Calculated properties

Crystal & Space group & System & Functional & Calculated E_g [eV] & measured \\
\hline
rhombohedral HLiSe & R3m & - & DFT (LDA) & 1.9 & - \\
Ga2PN & P4/mmm & - & hybrid DFT (HSE06) & 0.0 & - \\
orthorhombic Ni3Rh2 & Immm & (100) in-plane biaxial strain of -1.5%, no out-of-plane cell relaxation & HSE03 & 0.0 & - \\
Hf2ZrPtSe7Te & Pm & - & HSE06+D3(BJ) & 0.3 & - \\
cubic Ge5HfN8 & F-43m & - & DD-r²SCANH & 3.3 & - \\
hexagonal InMgZn & P-62m & - & hybrid DFT (HSE06) & 0.0 & - \\
tetragonal AgCaSi2Zn & I-4m2 & -1.5% equibiaxial strain in (001) & DFT (PBEsol) & 0.0 & - \\
alpha-SnSe & Pnma & +1.6% uniaxial strain along [100] & rVV10 & 0.6 & unstrained SnSe (orthorhombic, Pnma): band gap = 0.9 eV \\
rhombohedral AlAsSZn & R3m & (10-10) in-plane biaxial strain of +3%, no out-of-plane cell relaxation & HSEsol & 1.8 & - \\
monoclinic Al2InN4Sc & C2/m & at a pressure of 2 GPa & hybrid DFT (HSE06) & 3.2 & - \\
cubic CuMoTiV & F-43m & - & hybrid DFT (HSE06) & 0.0 & - \\
orthorhombic MoRu2Ti3 & Cmmm & - & WC & 0.0 & - \\
monoclinic HfS2 & C2/m & - & hybrid DFT (HSE06) & 1.7 & HfS2 (P-3m1): band gap = 2.06 eV (an indirect gap, at 20 K, by optical transmittance and thermoreflectance, on a single crystal) \\
monoclinic AgInSe3Zn & Cm & - & HISS+SOC & 1.3 & - \\
triclinic F6HHfTl & P1 & - & hybrid DFT (HSE06) & 7.0 & - \\
monoclinic Be2Se3TeZn2 & Pm & - & r²SCAN+D3(BJ)-ATM & 1.9 & - \\
BeZn3SeTe3 & R3m & - & PBEsol+D3(BJ) & 1.1 & - \\
tetragonal CrNi3Zn2 & P4/mmm & cell parameters taken from MoNi3Zn2 & rev-vdW-DF2 & 0.0 & - \\
rhombohedral BiNaTe2Zr2 & R-3m & at a pressure of 4.5 GPa & DFT (r2SCAN) & 0.0 & - \\
tetragonal As4AuIn3 & I-42m & - & hybrid DFT (HSE06) & 0.0 & - \\
rhombohedral Ca2IrNi & R3m & cell parameters taken from Sr2IrNi & HSE06+D3(BJ) & 0.0 & - \\
CsCdSbCl6 & P312 & - & DD-RSH-CAM & 5.9 & - \\
tetragonal Ca2La4NOPb2 & I4/mmm & - & hybrid DFT (HSE06) & 0.0 & - \\
cubic AsAuLaNa & F-43m & - & HSEsol & 0.5 & - \\